First-principles data

Crystal	Space group	System	experiment	Theory	Remark	Result
Ge5SiN8	I-4	-	-	PET-OMat-S (machine-learned potential)	without LO-TO splitting	highest phonon wavenumber at q = 0 (without LO–TO splitting) 841 cm^-1
monoclinic TaNbO$_{5}$	Pm, monoclinic	+1.5% (001) biaxial strain	-	MACE-MPA-0 (machine-learned potential)	doubtful	ΔE vs. the undeformed cell 8.245 meV atom⁻¹; mean in-plane stress (negative in compression) 5.987 GPa
TaSiC2	P63mc	-	-	SevenNet-l3i5 (machine-learned potential)	-	V/N 12.4 A^3/atom
trigonal WSSe	P3m1, trigonal	+2.4% (0001) biaxial strain	-	SevenNet-0+D3(BJ) (machine-learned potential)	-	ΔE vs. the undeformed cell 16.32 meV atom⁻¹; mean in-plane stress (negative in compression) 5.608 GPa
Sr2HfTiO6	P4/mmm	at 6 GPa	-	DFT (PBE)	-	dilatation ΔV/V -3.330 %
rhombohedral La$_{2}$Au$_{4}$GaSb	R-3m, rhombohedral	-	-	DFT (PBEsol)	-	unit-cell parameter a 5.030 Å; length of lattice vector c 24.25 Å; calculated density 11.79 g/cm³; avg. NN distance r$_{NN}$ 2.903 Å; minimum distance from La to its nearest neighbors 2.953 Å; distance from lanthanum to the furthest atom in its first coordination sphere 3.613 Å
tetragonal NiSc$_{2}$O$_{4}$	I4/mmm, tetragonal	-	-	DFT (PBEsol)	doubtful	formation enthalpy -2.40 eV atom⁻¹
orthorhombic BeIBr	Ima2, orthorhombic	-3.6% (001) biaxial strain	-	PBE+D3(BJ)	-	ΔE vs. the undeformed cell 6.416 meV atom⁻¹; mean in-plane stress (negative in compression) -0.994 GPa
orthorhombic ordered In$_{0.5}$Ga$_{0.5}$Te	I222, orthorhombic	at 1 GPa	-	DFT (r2SCAN)	-	V/N 29.9 A^3/atom
Sn3S5Se	P3m1	at 1 GPa	-	PBE+D3(BJ)	-	dilatation ΔV/V -3.072 %
KS3I	R3m	-	-	DFT (PBEsol)	-	formation enthalpy -0.05 eV atom⁻¹
Ba2TiZrO6	P4/mmm	-	Ba2TiZrO6 (alloy, Pm-3m): band gap = 3.3 eV (diffuse reflectance)	DFT (r2SCAN)	-	calculated bandgap energy 2.69 eV
orthorhombic AlB$_{3}$As$_{4}$	Imm2, orthorhombic	at 4.5 GPa	-	DFT (LDA)	-	calculated bandgap energy 0.00 eV
21R-silicon carbide	-	under uniaxial strain of -0.75% in the [0001] direction	-	non-SCC DFTB (tight binding)	-	ΔE vs. the undeformed cell 0.927 meV atom⁻¹; longitudinal stress in uniaxial tension (+) or compression (−) -3.812 GPa
GeSc$_{2}$Te$_{4}$	-	atomically thin sheet	-	SCAN	-	electron affinity χ 4.51 eV
rhombohedral rhenium hexachloride	R-3, rhombohedral	at 4 GPa	-	DFT (r2SCAN)	-	density of states within about 0.2 eV of the Fermi energy 0.415 states/eV per atom; spin polarization near the Fermi level 99.32 %; maximum site-projected spin moment 0.940 Bohr magnetons